Simulation summary

With HSE06, we obtain for 2H-CuScO2 (P63/mmc) a calculated band gap of 3.8 eV. Measurements on CuScO2 (phase not stated) find an optical gap of 3.3 eV. Calculations on triclinic TaYIBr₇ (P1) with r2SCANh yield a calculated band gap of 2.1 eV. With RPBE, we obtain for monoclinic PtGe₃SeSTe₂ (Pm) a calculated band gap of 0.0 eV. With PBE0, we obtain for rhombohedral Ti₃Lu₄O₁₂ (R3̄) (-3% (0001) biaxial strain) a calculated band gap of 5.5 eV. With PW91, we obtain for Sn2SSe (R-3m) (-1% biaxial strain in the (10-10) plane) a calculated band gap of 0.0 eV. Calculations on ZnZrO3 (R3c) with HSE06@PBE yield a calculated band gap of 5.6 eV. With HSE06@PBE, we obtain for orthorhombic H₂Mg₂SiO₅ (Imm2) (-1% (001) biaxial strain) a calculated band gap of 6.2 eV. Calculations on rhombohedral Ni₃IrSi₈ (R3̄m) (-1.2% (0001) biaxial strain) with rev-vdW-DF2 yield a calculated band gap of 0.0 eV. With WC, we obtain for SrFeO2 (P4/mmm) a calculated band gap of 0.0 eV. With PBE0, we obtain for orthorhombic Sn₂CdO₅ (Cmcm) ((001)-plane biaxial strain: -4.5%, cell clamped out of plane) a calculated band gap of 3.2 eV. Calculations on tetragonal Cu₂SrO₂ (I4₁/amd) (-1.6% (001) biaxial strain) with revPBE+D3(BJ) yield a calculated band gap of 1.8 eV. Experiment gives unstrained Cu2SrO2 (I41/amd) a band gap of 3.3 eV. Calculations on HfZr2Al (Fm-3m) with PW91 yield a calculated band gap of 0.0 eV. Calculations on rocksalt rubidium chloride with HSE06+D4 yield a calculated band gap of 6.1 eV. In the lab, RbCl (Fm-3m) shows a band gap of 8.2 eV (rocksalt, 80 K, direct, Γ15(3/2)-Γ1 interband threshold, optical absorption). With PBE, we obtain for trigonal Mn₂ScSb₂ (P3̄m1) (+2.4% (0001) biaxial strain) a calculated band gap of 0.0 eV. With PBE, we obtain for orthorhombic gallium (Ga) (Cmce) (ε_[010] = +2%, uniaxial) a calculated band gap of 0.0 eV. Measurements on unstrained Ga (Cmce) find a band gap of 0 eV (a metal, no gap). With HSE06, we obtain for trigonal InAuSeTe (P3m1) (pressurized to 2 GPa) a calculated band gap of 0.0 eV. With GW (G0W0 from PBE), we obtain for cubic barium titanate (BaTiO₃) (Pm3̄m) (at the lattice parameters of PbTiO₃) a calculated band gap of 3.2 eV. Experiment gives unstrained BaTiO3 (Pm-3m) a band gap of 3.41 eV (thermal gap from high-temperature equilibrium conductivity (above 600 C), conductivity minimum vs PO2). Calculations on a 2D form of Mo₂WS₆ (under an in-plane biaxial strain of +1.2%) with HSE06 yield a calculated band gap of 1.9 eV. With PBEsol, we obtain for monoclinic Al₃Cu (C2/m) a calculated band gap of 0.0 eV. With PBEsol, we obtain for orthorhombic Al₅InP₂As₄ (Pmm2) (-1.2% (010) biaxial strain) a calculated band gap of 1.0 eV. Calculations on trigonal Zr₃Se₄Te₂ (P3m1) with LAK yield a calculated band gap of 0.0 eV. Calculations on rhombohedral PbB₂SiO₆ (R3̄) with PBEsol yield a calculated band gap of 4.3 eV. With GW (G0W0 from PBE), we obtain for cubic potassium bismuthide (K₃Bi) (Fm3̄m) (pressurized to 2 GPa) a calculated band gap of 1.4 eV. Calculations on cubic CaTlF₃ with LDA yield a calculated band gap of 4.2 eV.